First-principles data

| Compound | Symmetry | System | Method | Cell volume per atom [Å^3/atom] | lab value |
|---|---|---|---|---|---|
| Al1 Ga1 In1 O6 Sc1 | Cm, No. 8 | +2.4% (001) biaxial strain | BLYP | 13.1 | - |
| rock salt LaAs | Fm3̄m, No. 225 | - | PBE | 29.7 | volume = 29.09 Å³/atom (diffraction) |
| C1 Cd1 Se1 Zr1 | P3m1, No. 156 | - | r2SCAN | 22.9 | - |
| As1 B3 Ga3 N5 | P3m1, No. 156 | - | rev-vdW-DF2 | 13.4 | - |
| Ge1 O4 Si1 | Cmmm, No. 65 | +1.6% (001) biaxial strain | rigid-ion Morse (force field) | 9.1 | - |
| Ir1 O8 Ru1 Ti2 | Cmm2, No. 35 | - | SevenNet-0 (machine-learned potential) | 11.0 | - |
| HfPtS2Se2 | P3m1 | +2% uniaxial strain along [1-100] | r²SCAN+D3(BJ) | 22.5 | - |
| Nb1 O6 Sn2 Ti1 | I4mm, No. 107 | +3% (001) biaxial strain | PET-MAD-S 1.6 (machine-learned potential) | 13.2 | - |
| C1 N2 Nb4 Ta2 | C2, No. 5 | -0.5% [001] uniaxial strain | PET-OMat-S (machine-learned potential) | 13.8 | - |
| Ba2 Ca1 O6 W1 | I4/m, No. 87 | -1.5% (110) biaxial strain | vdW-DF | 15.4 | unstrained Ba2 Ca1 O6 W1 (I4/m): volume = 14.76 Å³/atom (diffraction) |
| In2AlP2Sb | Imm2 | +2% uniaxial strain along [001] | PBEsol | 26.6 | - |
| C2 Hf1 N5 Ti6 | R3m, No. 160 | -2.4% (0001) biaxial strain | MACE-MPA-0 (machine-learned potential) | 9.8 | - |
| Co1 Ge4 Ni3 | Pm, No. 6 | -3.6% (001) biaxial strain | PET-OMat-S (machine-learned potential) | 13.2 | - |
| Ba2ScNbO6 | P4/mmm | - | PBE | 14.4 | - |
| As1 Co1 O5 Pb1 | C2/m, No. 12 | - | PBE+U | 15.2 | - |
| Ag1 Na1 S1 | I4/mmm, No. 139 | - | LAK | 28.2 | - |
| Al2 Cu1 O4 | Fd3̄m, No. 227 | - | PBEsol | 9.4 | volume = 9.33 Å³/atom (diffraction) |
| BiCo6InN2 | P4/mmm | - | PET-OMat-S (machine-learned potential) | 11.9 | - |
| Mn1 Ni1 | R3̄m, No. 166 | +3% (0001) biaxial strain | LDA | 10.5 | unstrained Mn1 Ni1 (P4/mmm): volume = 11.89 Å³/atom (diffraction) |
| defect chalcopyrite CdIn2Te4 | I-4 | - | PBE | 37.2 | volume = 34.10 Å³/atom (diffraction) |
| HfWV2O8 | Cmmm | spins alternating (001) planes | PBE | 11.2 | - |
| NaCl-type BaTe | - | - | r2SCAN | 44.5 | volume = 42.62 Å³/atom (diffraction) |
| Al | Fm-3m | - | PBE | 16.5 | volume = 16.41 Å³/atom (diffraction) |
| full-Heusler Ni₂MnSn | - | - | SevenNet-0 (machine-learned potential) | 13.8 | volume = 13.91 Å³/atom (diffraction) |